Sr3Ni8Sn4 [P6_3mc, No. 186] by PBE → formation energy -0.3 eV per atom
YTiFe4 [F-43m, No. 216], on the lattice of YHfFe4 by LDA (remark: doubtful) → net magnetic moment 0.9 μB per atom
Mg7La [P4/mmm, No. 123] by r2SCAN → volume 25 Å³ per atom
MnFe2Ni3 [Pmmm], +1.5% biaxial strain in the (100) plane by PBEsol → longest distance from Mn to its first shell of neighbours 2.516 Å, strain normal to the (100) plane -0.482 %
Cu3Au-type MnNi3, +0.5% biaxial strain in the (111) plane by MEAM (force field) → energy relative to the unstrained cell 0.563 meV/atom, mean in-plane stress, positive in tension 1.579 GPa
Ni2AlFe [P4/mmm, No. 123] by PBE → lattice constant a 2.676 Å, lattice constant c 6.577 Å, density 7.061 g/cm³, mean distance to the nearest neighbour 2.496 Å, shortest distance from Fe to its first shell of neighbours 2.528 Å, longest distance from Fe to its first shell of neighbours 2.676 Å
tetragonal BaTiO3 [P4mm, No. 99] by PBEsol → volume 13 Å³ per atom [experimental value: volume 12.86 Å³/atom (diffraction)]
W3S4Se2, free-standing 2D crystal by PW91 → calculated smallest direct gap 1.881 eV